{"compound": "Cr3Si-type AlMo₃", "method": "r2SCAN", "volume [A^3/atom]": 15.2}
{"compound": "titanium(IV) chloride (TiCl₄)", "space_group": "P2₁/c", "method": "MS2", "volume [A^3/atom]": 34.6, "expt.": "volume = 29.62 Å³/atom (150 K, diffraction)"}